DFT results

V3BiPb3O12 [Cc, #9] by r²SCAN+D4 -> formation enthalpy -2.14 eV per atom
Sn2LiAs2 [R-3m, #166] by HSEsol -> formation enthalpy -0.28 eV per atom
tetragonal strontium acetylide [I4/mmm, #139] by r²SCAN0 -> formation enthalpy -0.14 eV per atom; vs observed: formation enthalpy = -18 kcal/mol (298 K)
ferruccite (sodium borofluoride) by revPBE+D3 -> formation enthalpy -2.90 eV per atom; vs observed: formation enthalpy = -1774 kJ/mol, or -3.064 eV/atom (single crystal, 298 K)
NaB3O5 [P21/c] by revPBE+D3 -> formation enthalpy -2.31 eV per atom; vs observed: formation enthalpy = -2299.1 kJ/mol, or -2.6476 eV/atom (monoclinic, 298 K)
Pt2B [P63/mmc, #194] by PET-MAD (a learned potential that was trained on r²SCAN), at its own relaxed structure and not DFT's -> formation enthalpy -0.20 eV per atom
MgAl2O4 spinel [Fd-3m] by GGA-PBEsol -> formation enthalpy -3.04 eV per atom; vs observed: formation enthalpy = -2299 kJ/mol (298 K, NIST-JANAF thermochemical tables)
uranous oxide [Fm-3m, #225] by revPBE -> formation enthalpy -3.10 eV per atom; vs observed: formation enthalpy = -1084 kJ/mol (CaF2 type, 298 K)
rhombohedral SbI3 [R-3] by GGA-PBEsol -> formation enthalpy -0.34 eV per atom; vs observed: formation enthalpy = -100.4 kJ/mol, or -0.2601 eV/atom (298 K)
mcconnellite (copper(I) chromite) by rVV10 -> formation enthalpy -1.60 eV per atom; vs observed: formation enthalpy = -670.8 kJ/mol (delafossite 3R, powder, 298 K, third-law analysis of literature emf data with measured heat capacity)
chalcopyrite silver aluminium diselenide by HSE06+D3 -> formation enthalpy -0.70 eV per atom
CsCl-type CdTm [Pm-3m, #221] by B3LYP -> formation enthalpy -0.35 eV per atom
khatyrkite (copper dialuminide) by r²SCAN+D3 -> formation enthalpy -0.15 eV per atom; vs observed: formation enthalpy = -9.75 kcal/mol (298 K)
B33 HfPt [Cmcm] by r²SCANh -> formation enthalpy -1.28 eV per atom; vs observed: formation enthalpy = -226 kJ/mol (experimental value quoted from Gachon et al.)
KTaO3 [Pm-3m] by optB86b-vdW -> formation enthalpy -2.87 eV per atom; vs observed: formation enthalpy = -1408 kJ/mol, or -2.919 eV/atom (perovskite, powder, calorimetry)
MgCu2 [Fd-3m] by HSE06+D3 -> formation enthalpy -0.11 eV per atom; vs observed: formation enthalpy = -35.1 kJ/mol (cubic, 298 K)
crocoite (lead(II) chromate) by r²SCAN, corrected for spin-orbit coupling -> formation enthalpy -1.70 eV per atom; vs observed: formation enthalpy = -930.9 kJ/mol (298.15 K)
chromium(III) oxide chloride [Pmmn, #59] by DFT-LDA -> formation enthalpy -1.72 eV per atom; vs observed: formation enthalpy = -566.47 kJ/mol (298 K)
strontium magnesium tetrafluoride [P21, #4] by B3LYP -> formation enthalpy -4.05 eV per atom
cupric sulfate [Pnma, #62] by PBE+D3 -> formation enthalpy -1.05 eV per atom; vs observed: formation enthalpy = -771.4 kJ/mol (orthorhombic)
CaTi2O4-type magnesium chromite by r²SCAN+D3 -> formation enthalpy -2.58 eV per atom; vs observed: MgCr2O4 (picrochromite, Fd-3m): formation enthalpy = -1783.6 kJ/mol (298.15 K)
Th3Si2 [P4/mbm] by BLYP -> formation enthalpy -0.54 eV per atom; vs observed: formation enthalpy = -279.6 kJ/mol (298 K)
Ga3Pr3Ge2O10S3 [P-62c, #190] by r²SCAN0 -> formation enthalpy -2.42 eV per atom
titanium dodecaberyllide [I4/mmm, #139] by OFR2 -> formation enthalpy -0.15 eV per atom
caustic potash [P21/c, #14] by r²SCAN -> formation enthalpy -1.44 eV per atom; vs observed: KOH (P21/m): formation enthalpy = -424.7 kJ/mol (298 K)
vacancy-ordered double perovskite cesium hexabromotellurate(IV) by vdW-DF2 -> formation enthalpy -1.16 eV per atom
AgCs2F4 [Cmce, #64] by GGA-PBE -> formation enthalpy -2.10 eV per atom
hexagonal hafnium diboride, on the r2SCAN structure by RPA -> formation enthalpy -1.03 eV per atom; vs observed: formation enthalpy = -328.9 kJ/mol (hexagonal, 298 K)
Co3LuB2 [P6/mmm, #191] by PBE+D3 -> formation enthalpy -0.57 eV per atom
A15 GaCr3 by OFR2 -> formation enthalpy -0.01 eV per atom; vs observed: formation enthalpy = -47.2 kJ/mol (powder, 298 K, direct synthesis calorimetry)
beta-iron monoboride by vdW-DF3-opt2 -> formation enthalpy -0.39 eV per atom; vs observed: formation enthalpy = -17 kcal/mol (298 K)
wurtzite-stannite MgCu2SiS4 by B3LYP -> formation enthalpy -0.91 eV per atom